Formula  Space group  Case  experimental value  Functional  Calculated E_g [eV]
rosiaite (PbSb₂O₆)  -  under biaxial strain of +1.5% in the (112̄0) plane, other dimensions fixed  unstrained PbSb2O6 (P-31m): band gap = 3.54 eV (powder, UV-vis diffuse reflectance)  mBJ  3.1
tetragonal SnMgO₂  P4mm  -  -  PBEsol+D3(BJ)  1.4
monoclinic Mg₃CdZn₂Te₆  Pm  -  -  mBJ  2.3
rhombohedral Li₈GeO₆  R3̄  -  -  GGA-PBEsol  4.2